Calculated properties

BaSnF4 (space group P4/nmm), -0.8% biaxial strain in the (001) plane by PBE+D3(BJ) => mean electron mass 0.64 m_e
rock-salt strontium monoselenide (space group Fm3̄m, no. 225), +2.4% [001] uniaxial strain, lateral dimensions fixed by DFT-PBEsol => static permittivity 12.1; vs lab value: unstrained SrSe (Fm-3m): static permittivity = 8.5
InBPAs (space group Pmm2) by PBE+D3(BJ) (remark: doubtful) => density of states within about 0.2 eV of the Fermi level 0.082 states/eV per atom
zinc-blende hafnium(IV) carbide (space group F4̄3m, no. 216), [111] axis strained uniaxially by -1.2% by PBE0@PBE (remark: doubtful: the step to a band edge, which was taken from another method's bands, may not hold here) => calculated smallest direct gap 1.470 eV
lanthanum hexaboride (LaB₆) (space group Pm3̄m, no. 221), external pressure of 10 GPa by DFT-PBEsol => lowest optical phonon at the zone centre (negative if imaginary) 208.2 cm⁻¹
PbIn₂Te₄, sheet by PET-OMat-S (machine-learned potential) => energy of formation -0.29 eV/atom
strontium acetylide-I, [110] axis strained uniaxially by -1.5% by PBEsol+D4 (remark: without LO-TO splitting) => top optical phonon 1866 cm-1; vs lab value: unstrained SrC2 (I4/mmm): highest zone-centre phonon = 1847 cm⁻¹ (powder, Raman)
vanadium trifluoride oxide (VOF₃) (space group Pnc2, no. 30), -1.5% (100) biaxial strain by PBE+D3(BJ) => energy relative to the unstrained cell 1.359 meV/atom, mean in-plane stress, positive in tension -0.402 GPa
tetragonal hafnium(IV) oxide, [100] axis strained uniaxially by +1.6% by GW (G0W0 from PBE) => calculated smallest direct gap 6.168 eV; vs lab value: unstrained HfO2 (monoclinic, P21/c): smallest direct gap = 5.61 eV (powder, 300 K, diffuse reflectance)
PtCuAl (space group F4̄3m, no. 216) by DFT-PBEsol => lowest optical phonon at the zone centre (negative if imaginary) 170.7 cm⁻¹
HfZrSe4 (space group I-4m2), +2.25% biaxial strain in the (001) plane, other dimensions held by PET-OMat-S (machine-learned potential) => energy relative to the unstrained cell 15.41 meV/atom, mean in-plane stress, positive in tension 3.778 GPa
GST-124 (GeSb₂Te₄) (space group I4̄m2, no. 119) by DFT-PBE => volume 32.2 Å³/atom
Hf4CN3 (space group Pm-3m) by DFT-PBEsol => energy of formation -1.78 eV/atom
NbWO₅ (space group Amm2, no. 38) by DFT-PBE => density of states within about 0.2 eV of the Fermi level 0.447 states/eV per atom
bismuth oxytelluride (Bi₂O₂Te) (space group I4/mmm, no. 139) by DFT-PBEsol => elastic constant C33 103.6 GPa, elastic constant C44 32.70 GPa, Poisson's ratio (Hill average) 0.295, longitudinal speed of sound in a polycrystal 3.697 km/s, transverse speed of sound in a polycrystal 1.993 km/s, elastic Debye temperature 244.6 K
niobium(IV) sulfide (NbS₂), sheet by WC => density of states within about 0.2 eV of the Fermi level 0.866 states/eV per atom, mean in-plane Young's modulus of the sheet 93.28 N/m
Sn₂CGe (space group P3m1, no. 156) by PET-OMat-S (machine-learned potential) => energy of formation 0.64 eV/atom
NiAuCo₂In₂ (space group P3m1, no. 156) by DFT-PBE => density of states within about 0.2 eV of the Fermi level 0.793 states/eV per atom, spin polarisation near the Fermi level -40.54 %, largest spin moment on one atom 0.946 μB
SeI2 (space group P42/mnm) by PBE0 => calculated smallest direct gap 2.409 eV
Cu2P2S7 (space group C2/m) by DFT-PBEsol => density 3.138 g/cm³, mean distance to the nearest neighbour 2.094 Å, lattice constant a 8.964 Å, lattice constant b 9.520 Å, lattice constant c 5.731 Å, β of the conventional cell 116.5 °
BiSbN₂Cl₂ (space group Cmmm, no. 65), external pressure of 3 GPa by WC (remark: doubtful) => density of states within about 0.2 eV of the Fermi level 0.300 states/eV per atom
ordered Ge₁.₅Si₁.₅N₄ (space group R3̄m, no. 166) by SevenNet-0 (machine-learned potential) => bulk modulus 281 GPa
ordered Sc₀.₅Ga₀.₅N (space group R3̄m, no. 166) by PET-MAD-S 1.6+D3(BJ) (machine-learned potential) => energy of formation -1.28 eV/atom
BaCd₄La (space group F4̄3m, no. 216) by DFT (r2SCAN) => density of states within about 0.2 eV of the Fermi level 0.623 states/eV per atom